First-principles data

Ca2AgAu3Ge2S4Se4 in P2 by hybrid DFT (HSE06) → calculated band gap 2.06 eV
YScTe3 in P2_1/m, (010) surface, 6.3 Å thick layer by DFT (r2SCAN) → calculated band gap 0.95 eV
Ta3Ir in Pm-3n by OFR2 → calculated band gap 0.00 eV [measured: band gap = 0 eV (A15, a metal, no gap)]
TaNb4CN4 in I4mm by HSEsol → calculated band gap 0.00 eV
BaCuSeF in P4/nmm, (100) surface, 4.2 Å thick layer by hybrid DFT (HSE06) → calculated band gap 2.00 eV [measured: bulk BaCuSeF (P4/nmm): optical gap = 3.0 eV (at about 300 K)]
Hf4ZrC2N3 in C2/m, (100) surface, 14.0 Å thick layer by hybrid DFT (HSE06) → calculated band gap 0.00 eV
Zr2In in C2/m, (001) surface, 13.8 Å thick layer by hybrid DFT (HSE06) → calculated band gap 0.00 eV
Sb2Se3 in C2/m by r²SCAN+D3(BJ) → calculated band gap 0.17 eV [measured: Sb2Se3 (Pnma): band gap = 1.2 eV (300 K)]